| Crystal | Symmetry | System | Theory | Remark | Result | experimental value |
|---|---|---|---|---|---|---|
| LaCuZn3 | Cmcm | - | r²SCAN+rVV10 | - | net magnetic moment 0.0 μB per atom | - |
| HfCuSi | Pnma | (210) surface | r2SCAN | - | adsorption energy of whole NH3 in r2SCAN -1.47 eV | - |
| Bi2I4O13 | P212121 | - | r²SCAN+rVV10 | - | volume 15 Å³ per atom | volume = 15.62 Å³/atom (163 K, diffraction) |
| KBaVO4 | Pnma | (210) surface | r²SCAN+rVV10 | - | surface energy 0.6 J/m² | - |
| RbAuS3 | C2/c | - | HSE06 | - | computed least direct gap 3.00 eV; computed band gap with spin-orbit coupling 2.85 eV | - |
| AgRhTi₄(0 0 1) | P4/mmm | - | r2SCAN | on the Ti side of (001), next to Ti | energy of H2O's fragments side by side in r2SCAN -2.95 eV | - |
| black phosphorus | - | - | r²SCAN+rVV10 | - | bulk modulus 35 GPa | bulk modulus = 30.4 GPa (black, 298 K, isothermal) |
| ScInTe3 | Fddd | - | r2SCAN | - | formation energy -0.9 eV per atom | - |
| β-Mn-type Al₂Mo₃C(2 1 0) | - | - | LDA | - | surface energy 2.6 J/m² | - |
| Ga₂GeTe(1 1 0) | I-42d | - | the study of adsorption in HSE06 (starting from r²SCAN's structures) | - | adsorption energy of H by HSE06 0.11 eV | - |
| AgTiO(PO4) | Pna21 | - | r2SCAN | - | volume 13 Å³ per atom | - |
| CuHf₂P | P2₁/m | - | r2SCAN | - | shear modulus 102 GPa; Young's modulus 254 GPa | - |
| Y2GaAs | Cmcm | (010) surface | RPBE | on the Y side of (010), with the saddle 0.86 eV below the gas | barrier to splitting gaseous CO2 in RPBE 0.00 eV | - |
| SnZr₅Sb₃(10-10) | P6₃/mcm | - | learned potential, on a structure that it relaxed and DFT didn't | - | adsorption energy of CO by a learned potential, on a structure that it relaxed and DFT didn't -2.46 eV | - |
| lanthanum ditelluride | Pma2 | - | r²SCAN+rVV10 | - | net magnetic moment 0.0 μB per atom | - |
| ZnPt₇S₈O₃₂(1 2 0) | P-1 | - | r2SCAN | may be polar | surface energy 0.6 J/m² | - |
| Zn₈AlO₁₄B₂H₃ | C2 | - | r²SCANh | - | formation energy -1.8 eV per atom | - |
| ordered In₀.₂₅Al₀.₇₅As | P-43m | - | HSE06 | - | computed least direct gap 2.18 eV; computed band gap with spin-orbit coupling 2.06 eV; density 4.26 g/cm³; energy above competing phases 12 meV/atom | - |
| Zn₁₆Sc₂Ge(0001) | R3m | - | r2SCAN | - | surface energy 1.1 J/m² | - |
| UC5O6N2H2 | C2/c | (100) surface | r²SCAN+rVV10 | - | surface energy 0.1 J/m² | - |
| Al₂UGe | P4/mmm | - | r2SCAN | - | formation energy -0.3 eV per atom | - |
| K2HfF6 | Fm-3m | - | r2SCAN | - | volume 17 Å³ per atom | - |
| ZnInAlS4 | I-4 | - | r²SCAN+rVV10 | - | density 3.57 g/cm³; energy above competing phases 22 meV/atom; cohesive energy 3.91 eV/atom | - |
| V₂La₃N₆ | I4/mmm | - | r2SCAN | - | formation energy -1.5 eV per atom | - |